| Compound | Symmetry | lab value | Functional | Result |
|---|---|---|---|---|
| In₂Au₄AsBi | I4/mmm | - | DFT (r2SCAN) | volume 22.8 Å³ per atom |
| Sr₂GaNbO₆ | Fm3̄m | Sr2GaNbO6 (I4/m): band gap 3.8 eV (powder, diffuse reflectance) | optB88-vdW | theoretical band gap 3.24 eV |